AgCu2Al (P-6m2) by EAM (force field) => lowest optical phonon at the zone centre (negative if imaginary) 60.30 cm⁻¹
SnGe3S4 (#65) by r2SCAN meta-GGA (remark: doubtful: it includes the strain energy of another functional's geometry) => energy of formation -0.20 eV/atom
Ga2TeSe (#160), +2% biaxial strain in the (0001) plane, other dimensions held by SevenNet-0+D3(BJ) (machine-learned potential) => energy relative to the unstrained cell 5.507 meV/atom, mean in-plane stress, positive in tension 1.564 GPa
TiMo3CN3 (#156) by WC => density of states within about 0.2 eV of the Fermi level 0.579 states/eV per atom
BaPbZr2O6 (P4/mmm) by DFT (PBEsol) => volume 14.4 Å³/atom
GaBP2 (#115) by HSE06@PBE => computed smallest direct gap 1.088 eV
SbTaO4 (#65) by HSE03 => computed smallest direct gap 1.615 eV; vs experiment: SbTaO4 (Pna21): band gap 3.7 eV (powder, diffuse reflectance)
Ca2RuNbO6 (#123), at 1.5 GPa by DFT (PBE) => density of states within about 0.2 eV of the Fermi level 0.296 states/eV per atom, largest spin moment on one atom 0.000 μB